We ran rVV10 on ordered PtSe$_{1.5}$S$_{0.5}$ in P2/m, No. 10 and found that its density is 8.338 g/cm³, its mean nearest-neighbour (NN) spacing is 2.503 Å, its unit-cell edge length a is 6.488 Å, its unit cell dimension b is 3.745 Å, its c-axis length is 11.02 Å and its angle β between the conventional lattice vectors a and c is 101.4 degrees.

When ZrIBr$_{2}$ in Ama2, No. 40 is calculated with OFR2, the density of electronic states g(E) within roughly 0.4 eV on either side of the Fermi level is 0.649 states/eV per atom.

When ordered MgPb$_{2}$Te$_{0.5}$S$_{0.5}$Se$_{2}$ in C2/m, No. 12 is calculated with r²SCAN+rVV10, the m$_{e}$* is 0.22 m0.

We ran r²SCAN+D3(BJ) on 1T-TaSe2 in P-3m1 (remark: without LO-TO splitting) and found that its highest-frequency Γ mode without LO–TO splitting is 269 cm-1.

When CsLaO2 in R-3m is calculated with PET-MAD-S 1.6 (machine-learned potential), the C$_{44}$ is 32.15 GPa, the Hill-averaged Poisson ratio is 0.256, the v$_{L}$ (polycrystal) is 4.658 km s⁻¹, the aggregate shear-wave velocity V$_{S}$ is 2.669 km s⁻¹ and the Θ$_{D}$ (elastic) is 319.7 K.

We ran AM05+SOC on MgNiO$_{2}$ in I4$_{1}$/amd, No. 141 (ε$_{biax}$ = +2% in the (001) plane) (remark: not the ground state) and found that its magnetic moment is 0.40 μ_B/atom.

In the lab, SnSe2 (phase not stated) shows a band gap of 1.0 eV (single crystal, indirect). When SnSe$_{2}$ in Fd$\bar{3}$m, No. 227 is calculated with HSE06+D3(BJ), the calculated energy gap is 0.94 eV.

When TaHfWMo in P4mm, No. 99 is calculated with SCAN+rVV10, the formation energy per atom is -0.02 eV per atom.

We ran r2SCAN on ordered Ba$_{0.25}$Sr$_{0.5}$Ca$_{0.25}$Te in Cmmm, No. 65 and found that its V/N is 37.8 Å^3/atom.

Experimentally, NaAlI4 (Pnma) has a volume of 41.29 Å³/atom (diffraction). We ran HSE06 on NaAlI$_{4}$ in I$\bar{4}$, No. 82 and found that its V/N is 50.0 Å^3/atom.

We ran r2SCAN on HgZn3Se2Te2 in R3m (+2% uniaxial strain along [1-100]) and found that its c-axis length is 41.85 Å, its density is 6.126 g/cm³, its mean nearest-neighbour (NN) spacing is 2.555 Å, its shortest center-to-vertex distance in the Se coordination polyhedron is 2.451 Å, its largest Se–ligand distance in the first coordination shell is 2.638 Å and its average lateral strain is -0.578 %.

We ran MACE-MPA-0 (machine-learned potential) on Zr3Ti3Ge2P in P-62m (remark: without LO-TO splitting) and found that its highest-frequency Γ mode without LO–TO splitting is 365 cm-1.

We ran r2SCAN on ordered BaSn$_{0.5}$Ge$_{0.5}$ in Amm2, No. 38 (remark: doubtful) and found that its room-temperature resistivity is 71.1 micro-ohm cm.

When Sc$_{5}$Al$_{2}$N$_{7}$ in R$\bar{3}$m, No. 166 (ε$_{biax}$ = +1% in the (0001) plane) is calculated with r2SCAN, the softest optical mode frequency at q = 0 (negative if unstable) is 91.98 cm-1, the lattice thermal conductivity (κ$_{xx}$ + κ$_{yy}$ + κ$_{zz}$)/3 at 300 K is 15.02 W/m·K, the κ$_{L}$ perpendicular to c at 300 K is 14.76 W/m·K, the phonon thermal conductivity along the c-axis at 300 K is 15.55 W/m·K and the mean phonon thermal conductivity κ$_{ph}$ at 300 K, excluding phonon-isotope scattering is 15.02 W/m·K.

When MgZn$_{2}$S$_{3}$ in P3m1, No. 156 (ε$_{biax}$ = +1% in the (0001) plane) is calculated with r2SCAN, the strain energy per atom is 1.683 meV per atom and the mean biaxial stress (tension positive) is 1.376 GPa.

We ran r2SCAN on Ca$_{3}$ZnO$_{4}$ in Cmmm, No. 65 and found that its V/N is 12.7 Å^3/atom.

When Cd$_{3}$HgZn$_{2}$TeSe$_{5}$ in Cm, No. 8 is calculated with optPBE-vdW, the V/N is 29.2 Å^3/atom.

When Zr2CN4 in P-3m1 is calculated with r2SCAN, the m$_{e}$* is 0.73 m0.

When Zr5MoN6 in P-3m1 is calculated with LDA, the density of electronic states g(E) within roughly 0.4 eV on either side of the Fermi level is 0.446 states/eV per atom.

When Mg$_{3}$AlGaO$_{6}$ in R3m, No. 160 is calculated with r²SCAN+D4, the average high-frequency dielectric constant is 3.106, the orientationally averaged refractive index in the long-wavelength limit is 1.762 and the birefringence Δn (n$_{e}$ − n$_{o}$) is -0.009.

We ran HSE12+SOC on ScTiSnN in P-3m1 and found that its V/N is 15.4 Å^3/atom.

When HgZnS2 in Pna21 (+2% biaxial strain in the (001) plane, other dimensions held) is calculated with PET-MAD-S 1.6 (machine-learned potential), the strain energy per atom is 7.896 meV per atom and the mean biaxial stress (tension positive) is 2.691 GPa.

When KLaSrF$_{6}$ in P3, No. 143 is calculated with PBEsol, the softest optical mode frequency at q = 0 (negative if unstable) is 15.82 cm-1, the average high-frequency dielectric constant is 2.506, the orientationally averaged refractive index in the long-wavelength limit is 1.583 and the birefringence Δn (n$_{e}$ − n$_{o}$) is 0.023.

When Al$_{2}$Te$_{2}$S in P1, No. 1 is calculated with r2SCAN, the maximum zone-centre vibrational frequency of the computational cell is 382.2 cm-1 and the mixing energy relative to Al$_{2}$Te$_{3}$ and Al$_{2}$S$_{3}$ in the Cc structure is 47.84 meV per atom.

We ran r²SCAN+SOC on Ca$_{3}$MgCu$_{2}$ in P4/mmm, No. 123 and found that its V/N is 25.1 Å^3/atom.

We ran DD-RSH-CAM on Y$_{2}$VBiO$_{8}$ in I$\bar{4}$m2, No. 119 and found that its calculated E$_{g}$ (direct) is 4.807 eV.

When Zr$_{2}$PdSi$_{2}$ in C2/m, No. 12 is calculated with BEEF-vdW, the V/N is 17.2 Å^3/atom.

We ran PBEsol on RbKSb2F8 in C2 and found that its V/N is 18.8 Å^3/atom.

When Na2Mg2PSb in P4mm is calculated with r2SCAN, the formation energy per atom is -0.68 eV per atom.

We ran HSE06 on ordered LiMg$_{0.5}$Hg$_{0.5}$F$_{3}$ in R3, No. 146 (remark: doubtful: it includes the strain energy of another functional's geometry) and found that its formation energy per atom is -2.75 eV per atom.

When HfSc3Ga4Sb4 in I4mm is calculated with r2SCAN, the formation energy per atom is -0.52 eV per atom.

Experimentally, unstrained PbF4 (I4/mmm) has a volume of 14.48 Å³/atom (diffraction). When PbF$_{4}$ in I4/mmm, No. 139 (ε$_{biax}$ = +0.5% in the (001) plane) is calculated with PET-OMat-S+D3(BJ) (machine-learned potential), the V/N is 15.5 Å^3/atom.